| compound | symmetry | case | expt. | functional | remark | result |
|---|---|---|---|---|---|---|
| I$_4$Mn | P-1 | - | - | optB88-vdW | doubtful: the moment doesn't fit the electron count, so bands are partly filled on this k-mesh | highest spin magnetic moment among all atomic sites 3.201 Bohr magnetons |
| chalcopyrite BCuSe$_2$(110) surface | - | 3.7 Å film | - | DFT-PBEsol | - | calculated minimum vertical band gap 1.969 eV |
| CrHfN$_3$Ti(11-20) surface | P3m1 | 4.6 Å film | - | DFT-PBEsol | not the ground state | spin polarisation of the electronic states near the Fermi level 55.31 % |
| PbRb$_4$SnZn$_2$ | Amm2 | neutral tin on the lead site, 32-atom cell | - | DSH | - | calculated width of the largest electronic gap close to E$_F$ 0.924 eV; calculated energy gap between occupied and unoccupied states 0.924 eV |
| CdHg$_2$S$_4$Zn | R3m | neutral vacant sulfur site (next to 3 Cd and 1 Hg), 32-atom cell, from the pure elements | - | PET-OMAD-S+D3(BJ) (machine-learned potential) | - | ΔE$_f$ 2.09 eV |
| CoNi$_5$ | P4/mmm | - | - | EAM (force field) | - | modulus of rigidity (Hill average) 72.70 GPa; modulus of elasticity (Hill average) 189.2 GPa; elastic stiffness coefficient c$_{11}$ 261.2 GPa; elastic stiffness coefficient c$_{12}$ 73.84 GPa; elastic stiffness coefficient c$_{13}$ 120.6 GPa; elastic stiffness coefficient c$_{33}$ 285.0 GPa |
| Cd$_2$Nb$_2$O$_7$ (cadmium niobate) | C2/m | - | - | hybrid DFT (HSE06) | - | E$_{onset}$ (α = 10 μm⁻¹) 4.945 eV; reflectance at 589 nm 10.78 %; n at 589 nm 1.978; imaginary part of the refractive index at 589 nm 0.000; n at 193 nm 2.316; imaginary part of the refractive index at 193 nm 0.749 |
| ordered MoSe$_{1.5}$Te$_{0.5}$ | C2/m | isolated sheet, 1 layer | - | OFR2 | doubtful: it includes the strain energy of another functional's geometry | ΔH$_f$ -0.59 eV/atom |
| A15 GeMo$_3$ | - | zinc-for-germanium substitution, 1 in 8 | - | DFT-PBEsol | - | mean density of states in a window of roughly ±0.4 eV centred on E$_F$ 0.493 states/eV per atom |
| NaCaCoH6 | F-43m | (110) surface, 9.8 Å film | - | TASK | - | E$_{vac}$ − E$_{CBM}$ 2.05 eV |
| RuC$_4$O$_4$ (ruthenium tetracarbonyl) | Ibam | phosphorus-for-oxygen substitution (site 1 of 2), 1 in 16 | - | r²SCAN+rVV10 | - | substitution energy E$_{sub}$ 5.10 eV |
| anatase titanium(IV) oxide | - | ruthenium-for-titanium substitution, 1 in 10 | - | hybrid DFT (HSE06) | - | substitution energy E$_{sub}$ 7.34 eV |
| Nb2AlC MAX phase | P63/mmc | Sr substituting for Nb, 1 in 16 | - | DFT (r2SCAN) | - | mean density of states in a window of roughly ±0.4 eV centred on E$_F$ 0.353 states/eV per atom |
| α-cristobalite aluminium orthophosphate(110) surface | - | 10.2 Å film | - | DFT (LDA) | doubtful: it includes the strain energy of another functional's geometry | γ$_{surf}$ 0.97 J m-2 |
| La$_3$Pt$_8$Sc$_4$Y | I4/mmm | - | - | DFT-PBEsol | - | ΔH$_f$ -1.08 eV/atom |
| L12 Pt3Sn | Pm-3m | - | volume = 16.00 Å³/atom (diffraction) | PET-OMat-S (machine-learned potential) | - | V/N 16.7 Å3/atom |
| CPRu$_2$Y(100) surface | Cmcm | 7.5 Å film | - | DFT-PBEsol | - | mean density of states in a window of roughly ±0.2 eV centred on E$_F$ 0.707 states/eV per atom |
| Ge$_5$Sn(110) surface | Cmc2$_1$ | 12.3 Å film, hydrogen-capped | - | DFT (r2SCAN) | - | calculated VBM–CBM gap 1.05 eV |
| C$_2$Co$_3$O$_{10}$Se$_2$ | C2/m | iridium-for-cobalt substitution (site 1 of 2), 1 in 6 | - | hybrid DFT (HSE06) | - | calculated width of the largest electronic gap close to E$_F$ 1.820 eV; calculated energy gap between occupied and unoccupied states 0.557 eV; total spin magnetic moment of the cell 14 Bohr magnetons; highest spin magnetic moment among all atomic sites 2.715 Bohr magnetons |
| Au$_4$Ga$_3$La$_2$Sb | P-4m2 | neutral interstitial gallium, 30-atom cell | - | DFT-PBEsol | - | mean density of states in a window of roughly ±0.4 eV centred on E$_F$ 0.454 states/eV per atom |
| AsGa$_4$InSb$_4$ | R3m | neutral interstitial gallium, 30-atom cell | - | r²SCAN+SOC | - | mean density of states in a window of roughly ±0.4 eV centred on E$_F$ 0.155 states/eV per atom |
| VMoTaO6 | P-421m | (101) surface, 8.3 Å film | - | WC | - | ionization potential (IP) 4.66 eV |
| Bi$_2$Ca$_3$Sb | P6$_3$/mcm | - | - | DFT-PBEsol | - | lowest optical-branch frequency at the BZ center (negative for an imaginary mode) 35.52 1/cm |
| Ge$_2$O$_6$Zr | C2/c | tin-for-zirconium substitution, 1 in 4 | - | DFT-PBEsol | - | substitution energy E$_{sub}$ 5.59 eV |
| Mg$_4$PbSe$_5$ | Imm2 | tellurium-for-selenium substitution (next to 4 Mg), 5% Te | - | DFT-PBEsol | - | calculated width of the largest electronic gap close to E$_F$ 1.520 eV; calculated energy gap between occupied and unoccupied states 1.520 eV |
| Ca2TiO4 | Fddd | neutral Ti vacancy, 28-atom cell | - | DFT (LDA) | doubtful: the run may have ended in a false, metastable or unconverged electronic or spin state | calculated width of the largest electronic gap close to E$_F$ 1.956 eV; calculated energy gap between occupied and unoccupied states 0.337 eV |
| S$_4$ScY$_4$ | I4/m | - | - | PET-MAD-S 1.6 (machine-learned potential) | - | modulus of rigidity (Hill average) 50.23 GPa; modulus of elasticity (Hill average) 123.8 GPa; elastic stiffness coefficient c$_{11}$ 158.2 GPa; elastic stiffness coefficient c$_{12}$ 45.11 GPa; elastic stiffness coefficient c$_{13}$ 19.64 GPa; elastic stiffness coefficient c$_{33}$ 210.2 GPa |
| SrZn2Sn2 | P21/m | (010) surface, 9.0 Å film | - | PBEsol+D3(BJ) | - | work function Φ 3.83 eV |
| S$_2$Se$_8$Sn$_4$Zr | P1 | neutral vacant selenium site (site 5 of 8), 30-atom cell, from the pure elements | - | r²SCAN+D3(BJ)-ATM | - | ΔE$_f$ 2.43 eV |
| MnPd$_4$Ti$_3$(110) surface | P4/mmm | 6.5 Å film | - | PET-OMat-S (machine-learned potential) | - | γ$_{surf}$ 1.70 J m-2 |
| MnCo2Sn | Fm-3m | - | ordered moment = 3.6 μB (L2_1, for Mn) | HSE03 | - | mean density of states in a window of roughly ±0.4 eV centred on E$_F$ 0.573 states/eV per atom; spin polarisation of the electronic states near the Fermi level -58.81 %; highest spin magnetic moment among all atomic sites 4.094 Bohr magnetons |
| GeTe (germanium(II) telluride) | - | neutral germanium on the tellurium site in a sheet, 36-atom cell | - | sX-LDA | - | calculated width of the largest electronic gap close to E$_F$ 0.551 eV; calculated energy gap between occupied and unoccupied states 0.020 eV |